When a Co atom occupying a Ni lattice site (Co_Ni) in Al₂NiTa (I-4m2, tetragonal) (1 in 9) is calculated with DFT (PBE), the lattice parameter a is 3.814 angstrom, the lattice parameter c is 8.133 angstrom, the doped-site bond distance d_avg, averaged over the 12 nearest neighbours is 2.750 angstrom and the relative change in mean atomic volume is -0.194 %. When B8 magnesium telluride is calculated with r2SCAN meta-GGA, the lattice parameter a is 4.208 angstrom and the lattice parameter c is 6.865 angstrom. We ran DFT (PBEsol) on a P atom occupying an O lattice site (P_O) (next to 1 Pd) in PdBa₂O₃ (Immm, orthorhombic) (1 in 15) and found that its lattice parameter a is 3.899 angstrom, its cell parameter along the b axis is 4.098 angstrom, its lattice parameter c is 13.43 angstrom, its d_avg (doped site to nearest atom) is 2.212 angstrom and its relative change in mean atomic volume is 3.999 %. When Al₂GaInO₆ (R3, rhombohedral) is calculated with DFT (PBE), the lattice parameter a is 5.054 angstrom and the lattice parameter c is 13.74 angstrom. We ran DFT (PBEsol) on InAlN2 (I-42d) and found that its lattice parameter a is 4.701 angstrom, its lattice parameter c is 9.207 angstrom, its crystallographic density D_x is 5.543 g/cc, its mean distance to the closest neighbouring atom is 1.965 angstrom and its closest atom–atom distance is 1.900 angstrom. We ran DFT-LDA on akimotoite (magnesium metasilicate) and found that its lattice parameter a is 4.701 angstrom and its lattice parameter c is 13.42 angstrom. As measured, MgSiO3 (R-3) has a = 4.736, c = 13.55 Å (akimotoite (ilmenite type), 298 K). When ordered RbBr₀.₅I₀.₅ (P4/mmm, tetragonal) is calculated with DFT (PBEsol), the lattice parameter a is 4.220 angstrom, the lattice parameter c is 8.444 angstrom, the crystallographic density D_x is 4.172 g/cc, the mean distance to the closest neighbouring atom is 3.625 angstrom and the mean Rb–neighbor distance (14 nearest neighbors) is 3.898 angstrom. We ran r2SCAN meta-GGA on rocksalt germanium carbide (Fm-3m, cubic) and found that its lattice parameter a is 4.345 angstrom, its crystallographic density D_x is 6.852 g/cc, its mean distance to the closest neighbouring atom is 2.173 angstrom and its closest atom–atom distance is 2.173 angstrom. When a Ge atom occupying an Al lattice site (Ge_Al) (site 1 of 2) in Al₂GaInSb₄ (Pm, monoclinic) (1 in 8) is calculated with DFT (PBE), the lattice parameter a is 7.333 angstrom, the cell parameter along the b axis is 4.468 angstrom, the lattice parameter c is 7.777 angstrom, the doped-site bond distance d_avg, averaged over the 4 nearest neighbours is 2.761 angstrom and the relative change in mean atomic volume is 0.859 %. When a P atom occupying a Si lattice site (P_Si) in Ge₂Si (F222, orthorhombic) (under -1% of biaxial strain in the (110) plane ({100} on the underlying cubic axes), 1 in 10) is calculated with DFT (PBEsol), the lattice parameter a is 5.551 angstrom, the cell parameter along the b axis is 5.652 angstrom, the lattice parameter c is 16.58 angstrom, the doped-site bond distance d_avg, averaged over the 4 nearest neighbours is 2.409 angstrom and the relative change in mean atomic volume is 0.164 %. When a Bi atom occupying a Si lattice site (Bi_Si) in zincblende Si₀.₅Ge₀.₅ (F-43m, cubic) (6.25% Bi) is calculated with DFT (PBEsol), the lattice parameter a is 5.595 angstrom, the doped-site bond distance d_avg, averaged over the 4 nearest neighbours is 2.700 angstrom and the relative change in mean atomic volume is 2.097 %. When Mn₂MgTe₃ (P-3m1, trigonal) is calculated with DFT (PBE), the lattice parameter a is 4.171 angstrom and the lattice parameter c is 19.90 angstrom. We ran r2SCAN meta-GGA on reidite (zirconium silicate) (I4₁/a, tetragonal) and found that its lattice parameter a is 4.742 angstrom and its lattice parameter c is 10.53 angstrom. Experiment gives it a = 4.776, c = 10.62 Å (diffraction). We ran DFT (PBEsol) on a Ga atom occupying an Al lattice site (Ga_Al) in ruthenium aluminide (P4/mmm, tetragonal) (under +3% of biaxial strain in the (001) plane, 6.25% Ga) and found that its lattice parameter a is 3.065 angstrom, its lattice parameter c is 2.899 angstrom, its doped-site bond distance d_avg, averaged over the 14 nearest neighbours is 2.784 angstrom and its relative change in mean atomic volume is -0.079 %. We ran r2SCAN meta-GGA on a N atom occupying a C lattice site (N_C) (site 1 of 6) in TaHfC₂ (Cm, monoclinic) (8.33% N) and found that its lattice parameter a is 16.68 angstrom, its cell parameter along the b axis is 3.206 angstrom, its lattice parameter c is 5.564 angstrom, its doped-site bond distance d_avg, averaged over the 6 nearest neighbours is 2.282 angstrom and its relative change in mean atomic volume is -0.384 %. When a B atom occupying a C lattice site (B_C) in Si₂CGe (R3m, rhombohedral) (1 in 7) is calculated with DFT (PBEsol) (remark: doubtful), the lattice parameter a is 3.418 angstrom, the lattice parameter c is 17.91 angstrom, the doped-site bond distance d_avg, averaged over the 4 nearest neighbours is 2.059 angstrom and the relative change in mean atomic volume is 3.174 %. We ran DFT (PBE) on Mn substituting for Ti in Ti2CN (R-3m) (1 in 14) and found that its lattice parameter a is 3.021 angstrom, its lattice parameter c is 14.85 angstrom, its doped-site bond distance d_avg, averaged over the 6 nearest neighbours is 2.118 angstrom and its relative change in mean atomic volume is -1.000 %. When a Sc atom occupying a Ca lattice site (Sc_Ca) in In₂Ca (P6₃/mmc, hexagonal) (1 in 12) is calculated with DFT (PBE), the lattice parameter a is 4.962 angstrom, the lattice parameter c is 7.714 angstrom, the doped-site bond distance d_avg, averaged over the 14 nearest neighbours is 3.475 angstrom and the relative change in mean atomic volume is -1.195 %. When In2SbAs (P-4m2) is calculated with DFT (PBEsol), the lattice parameter a is 4.463 angstrom and the lattice parameter c is 6.298 angstrom. When SiTiN2 (R-3m) is calculated with DFT (PBE), the lattice parameter a is 2.780 angstrom and the lattice parameter c is 15.56 angstrom. We ran r2SCAN meta-GGA on a 2D slab of sodium hydroxide and found that its lattice parameter a is 4.294 angstrom and its thickness between the outermost atoms is 3.642 angstrom. When a Sb atom occupying a C lattice site (Sb_C) in zincblende silicon carbide (1 in 27) is calculated with DFT (PBEsol), the lattice parameter a is 4.416 angstrom, the doped-site bond distance d_avg, averaged over the 4 nearest neighbours is 2.316 angstrom and the relative change in mean atomic volume is 3.976 %. We ran DFT (PBEsol) on Zn₂Mg₅O₇ (R-3m, rhombohedral) and found that its lattice parameter a is 2.994 angstrom and its lattice parameter c is 51.15 angstrom. We ran DFT (PBEsol) on a N atom occupying an O lattice site (N_O) (site 2 of 6) in ZnHgSeSO₈ (Pm, monoclinic) (1 in 16) and found that its lattice parameter a is 4.934 angstrom, its cell parameter along the b axis is 6.532 angstrom, its lattice parameter c is 4.868 angstrom, its d_avg (doped site to nearest atom) is 1.820 angstrom and its relative change in mean atomic volume is 2.985 %. When a P atom occupying a Se lattice site (P_Se) in copper vanadium selenide (P-43m, cubic) (1 in 16) is calculated with DFT (PBEsol), the lattice parameter a is 5.508 angstrom, the doped-site bond distance d_avg, averaged over the 4 nearest neighbours is 2.247 angstrom and the relative change in mean atomic volume is -0.420 %. We ran DFT-LDA on Ge substituting for Al (4-fold site) in Pt3Al7 (Im-3m) (3.57% Ge) and found that its lattice parameter a is 8.685 angstrom, its doped-site bond distance d_avg, averaged over the 4 nearest neighbours is 2.575 angstrom and its relative change in mean atomic volume is 0.110 %. When HgCd₂SeTe₂ (Imm2, orthorhombic) is calculated with r2SCAN meta-GGA, the lattice parameter a is 4.561 angstrom, the cell parameter along the b axis is 4.561 angstrom, the lattice parameter c is 19.18 angstrom, the crystallographic density D_x is 6.324 g/cc, the mean distance to the closest neighbouring atom is 2.762 angstrom and the mean Se–neighbor distance (4 nearest neighbors) is 2.705 angstrom. When HgZnO2 (Cmmm) is calculated with DFT (PBE), the lattice parameter a is 8.061 angstrom, the cell parameter along the b axis is 9.301 angstrom, the lattice parameter c is 3.398 angstrom, the crystallographic density D_x is 7.768 g/cc, the mean distance to the closest neighbouring atom is 2.065 angstrom and the closest atom–atom distance is 1.985 angstrom. We ran DFT (PBE) on ordered InAs₀.₂Sb₀.₈ (I-4m2, tetragonal) and found that its lattice parameter a is 4.650 angstrom, its lattice parameter c is 32.48 angstrom, its crystallographic density D_x is 5.373 g/cc, its mean distance to the closest neighbouring atom is 2.825 angstrom and its closest atom–atom distance is 2.742 angstrom. When an As atom occupying a S lattice site (As_S) (next to 3 Ti) in ordered Zr₀.₅Ti₀.₅S₂ (P-3m1, trigonal) (under +1% of biaxial strain in the (0001) plane, 6.25% As) is calculated with PBE+D3(BJ), the lattice parameter a is 3.543 angstrom, the lattice parameter c is 11.07 angstrom, the doped-site bond distance d_avg, averaged over the 3 nearest neighbours is 2.588 angstrom and the relative change in mean atomic volume is -0.974 %. We ran PBE+D3(BJ) on In2Ga2SSe3 (P3m1) and found that its lattice parameter a is 3.848 angstrom, its lattice parameter c is 16.30 angstrom, its crystallographic density D_x is 5.071 g/cc, its mean distance to the closest neighbouring atom is 2.541 angstrom and its mean Ga–neighbor distance (4 nearest neighbors) is 2.503 angstrom. When RuMoV₂ (Fm-3m, cubic) is calculated with r2SCAN meta-GGA, the lattice parameter a is 6.046 angstrom.